compound; symmetry; system; theory; remark; result; observed
AlBAsSb; #160; under an applied pressure of 4 GPa; TASK; -; "electronic density of states near the Fermi level (within about 0.2 eV) 0.227 states/eV per atom; mean carrier speed at the Fermi energy 11.66 10⁵ m/s"; -
GaAl₃AsP₂Sb; #38; -; hybrid DFT (HSE06); -; formation energy per atom -0.5 eV per atom; -
RbLi₂F₃; #71; -; r2SCAN+SOC; -; electron effective mass m* 0.57 m_e; -
Sr₂HfO₄; #55; (001) plane strained biaxially by -3%; hybrid DFT (HSE06); -; "maximum first-shell bond length around oxygen 2.166 Å; strain component in the direction normal to (001) 1.792 %"; -
Rb₂LuGaCl₆; #148; -; TM; doubtful; reciprocal of the direction-averaged inverse hole effective mass 0.863 m_e; -
V₃Si₅Ge; #5; -; DFT (PBEsol); -; "isotropic aggregate V_P 8.480 km/s; transverse sound velocity v_t of the polycrystalline aggregate 5.322 km/s; Debye characteristic temperature from elastic data 747.2 K"; -
ZnCdSSe; #8; under an applied pressure of 0.5 GPa; r2SCAN0; -; theoretical minimum direct band gap 3.096 eV; Cd0.5Zn0.5S0.5Se0.5 (wurtzite, P63mc): band gap 2.45 eV (film, 300 K, optical transmission)
Mg₃Hf₅ZrIn₃; #2; -; DFT (r2SCAN); doubtful: the k-mesh, or the interpolation on it, may be too coarse; "mean NN distance 3.078 Å; length of lattice vector a 6.194 Å; b-axis length 6.246 Å"; -
As₃GaN₄; #156; -; LAK; doubtful: it includes the strain energy of another functional's geometry; formation energy per atom 0.7 eV per atom; -
CdHg₅S₂Te₄; #156; -; MACE-MPA-0 (machine-learned potential); -; formation energy per atom -0.2 eV per atom; -
InGeSb2; R-3m; -; DFT (r2SCAN); -; lowest zone-centre optic mode frequency (negative when imaginary) 82.90 1/cm; -
Cd₆SSe₂Te₃; #6; -; DFT (PBEsol); -; "Debye characteristic temperature from elastic data 173.7 K; reciprocal of the direction-averaged inverse hole effective mass 0.126 m_e"; -
TiTaCo₂Ge₂; #99; -; PBEsol+SOC; -; electronic density of states near the Fermi level (within about 0.2 eV) 0.567 states/eV per atom; -
Pd₆FeCoAg₄; #139; -; EAM (force field); not the ground state; "modulus of rigidity (Hill average) 43.82 GPa; isotropic Young's modulus in the Voigt–Reuss–Hill (VRH) scheme 119.9 GPa; highest Gamma-point phonon wavenumber of the calculated cell 242.6 1/cm; mixing energy relative to Pd₃FeAg₂ and Pd₃CoAg₂ in the P4/mmm structure -1.630 meV/atom; ν (Hill average) 0.368; isotropic aggregate V_P 4.374 km/s"; -
Sr₂AuSb; #123; -; RPA@r2SCAN; -; energy relative to the Fm3̄m phase 109.0 meV/atom; -
YNi₃ZnAl; #10; -; HSE12s+SOC; -; electronic density of states near the Fermi level (within about 0.2 eV) 0.472 states/eV per atom; -